| formula | symmetry | case | observed | method | remark | volume [A^3/atom] |
|---|---|---|---|---|---|---|
| cubic TaW₃ | Pm3̄n, #223 | -1% biaxial strain in the (110) plane | - | PBEsol | - | 16.3 |
| orthorhombic Ta₃VS₁₀ | Pmm2, #25 | - | - | PET-MAD-S 1.6 (machine-learned potential) | - | 21.6 |
| monoclinic ordered Sn₀.₅Si₀.₅O₂ | C2, #5 | +2.4% biaxial strain in the (010) plane | - | PBE+D3(BJ) | - | 16.8 |
| Ba2Bi2O2Se3 | C2/m | -1.5% uniaxial strain along [010] | unstrained Ba2Bi2O2Se3 (P21/c): volume 26.45 Å³/atom (295 K, diffraction) | PET-MAD-S 1.6 (machine-learned potential) | - | 26.8 |
| rhombohedral Hf₂CSi | R3̄m, #166 | - | - | PET-OMat-S (machine-learned potential) | - | 15.7 |
| tetragonal Ag₂In₂SbF | P4mm, #99 | at 10 GPa | - | PET-OMAD-S (machine-learned potential) | - | 18.6 |
| rhombohedral ZnSiS₃ | R3c, #161 | -1% uniaxial strain along [0001] | - | PBE | - | 17.2 |
| Mn3Pt3Ni2 | P4mm | - | - | PBEsol | not the ground state | 13.2 |
| rhombohedral ordered CoGe₀.₁₂₅Si₀.₈₇₅ | R3, #146 | - | - | MACE-MPA-0 (machine-learned potential) | - | 10.9 |
| Ti | P6/mmm | - | Ti (P63/mmc): volume 17.66 Å³/atom (diffraction) | PBE | - | 17.1 |
| orthorhombic Nd₃Co₂Ge₃ | Cmcm, #63 | - | - | PBE | - | 20.9 |
| rhombohedral PbHgTe₂ | R3̄m, #166 | at 2 GPa | - | optB88-vdW | - | 31.7 |
| spinel silicon nitride | - | +1.6% biaxial strain in the (110) plane | unstrained Si3N4 (P63/m): volume 10.42 Å³/atom (diffraction) | r2SCAN | - | 8.5 |
| trigonal HfTi₂Mo₃N₆ | P3m1, #156 | - | - | SevenNet-l3i5 (machine-learned potential) | doubtful: it relaxed to a cell whose proportions differ from the given one's by over 8% | 10.4 |
| trigonal ordered Ge₀.₇₅Sn₀.₂₅ | P3m1, #156 | - | - | PET-OMAD-S (machine-learned potential) | - | 25.7 |
| WMoS2Se2 | Pm | - | - | PET-OMAD-S+D3(BJ) (machine-learned potential) | - | 17.6 |
| cubic diamond (carbon) | - | - | volume 5.67 Å³/atom (293 K, diffraction) | r2SCAN+D3(BJ) | - | 5.6 |
| PBr3 | P63 | - | - | r2SCAN+D3(BJ) | - | 33.4 |
| GeSi3O8 | Cmmm | +1.5% biaxial strain in the (010) plane | - | PET-MAD-S 1.6 (machine-learned potential) | - | 8.4 |
| Zn5HgS6 | P3m1 | - | - | r2SCAN | - | 20.5 |
| tetragonal InAl₂F₉ | P4/mmm, #123 | at 1.5 GPa | - | MACE-MPA-0 (machine-learned potential) | - | 14.3 |
| cubic germanium selenide | - | - | GeSe (Pnma): volume 22.91 Å³/atom (diffraction) | PBEsol | - | 22.3 |
| orthorhombic ordered Cd₀.₈Hg₀.₂Se₀.₄Te₀.₆ | Imm2, #44 | -0.5% biaxial strain in the (100) plane | - | PBE | - | 34.0 |
| monoclinic ordered Si₀.₅Sn₀.₅ | Cm, #8 | +1.5% biaxial strain in the (001) plane | - | GFN1-xTB (tight binding) | - | 27.1 |